DFT results

PBE+U run on Si2GeO6 in C2 finished: V/N = 13.0 Å^3/atom
DFT (PBE) run on Al6Te7 (aluminum telluride) in P2_1/m finished: V/N = 27.1 Å^3/atom
DFT (PBEsol) run on AgIn5S8 in F-43m, +2% biaxial strain in the (001) plane finished: density = 4.895 g/cm³, mean nearest-neighbor separation = 2.515 Å, smallest first-neighbour distance of sulfur = 2.475 Å, longest S–X distance (X = first-shell neighbor) = 2.717 Å, out-of-plane strain normal to (001) = -2.973 %; vs expt.: unstrained AgIn5S8 (spinel, Fd-3m): density 4.85 g/cm³ (experimental, not X-ray)
DFT (PBEsol) run on CuAlGeSe4 in I-4, ε_biax = -1% in the (100) plane finished: electron effective mass m* = 0.50 m_0
DFT (PBEsol) run on Mg2Zn3O5 (magnesium zinc oxide) in Imm2, -2.25% biaxial strain parallel to (001), zero out-of-plane strain finished: electron effective mass m* = 0.25 m_0
DFT (PBEsol) run on BAlAsSb in R3m (remark: without LO-TO splitting) finished: highest phonon wavenumber at q = 0 (without LO–TO splitting) = 601 cm-1
PBE+D3 run on BiSbSe2Br2 in P2_1/m, in the BiSbSe2I2 lattice finished: computed direct band gap = 1.395 eV
DFT (r2SCAN) run on Ti-Mo-Ga compound Ti3Mo3Ga4 in Amm2 finished: computed bandgap = 0.00 eV
r²SCAN+rVV10 run on Hf2SnSiO8 in P-1, ε_biax = +1% in the (010) plane (remark: doubtful: it includes the strain energy of another functional's geometry) finished: E(ε) − E(0) = 4.013 meV atom⁻¹
MACE-MPA-0 (machine-learned potential) run on HfZr2GeO8 in I-4, -1% biaxial strain in the (001) plane finished: V/N = 11.1 Å^3/atom
TPSS run on bismuth antimonide (BiSb) in Fm-3m finished: V/N = 32.2 Å^3/atom
DFT-LDA run on Zn2SSe in P3m1, +2.25% biaxial strain parallel to (0001), zero out-of-plane strain finished: electron effective mass m* = 0.13 m_0
PET-OMAD-S (machine-learned potential) run on In4AlN2As3 in R3m finished: C11 = 49.27 GPa, C12 = 98.71 GPa, C13 = 52.91 GPa, C33 = 153.8 GPa, C44 = 19.99 GPa
AM05 run on ScInN2 in R-3m, +0.75% biaxial strain in the (0001) plane finished: E(ε) − E(0) = 1.699 meV atom⁻¹, direction-averaged in-plane stress σ_ip (positive for tension) = 3.061 GPa
GW (G0W0@PBE) run on SnGe3S4 in Pm finished: computed bandgap = 1.25 eV; vs expt.: Ge0.75Sn0.25S (Pnma): band gap 1.4 eV (nanostructure, diffuse reflectance)
DFT (PBE) run on NiAs-type aluminum arsenide in P6_3/mmc finished: lattice parameter along the a axis = 3.793 Å, lattice parameter c = 5.980 Å, density = 4.542 g/cm³, mean nearest-neighbor separation = 2.652 Å, minimum Al–neighbor distance d_min = 2.652 Å; vs expt.: AlAs (zincblende, F-43m): density 3.76 g/cm³ (calculated from lattice parameter)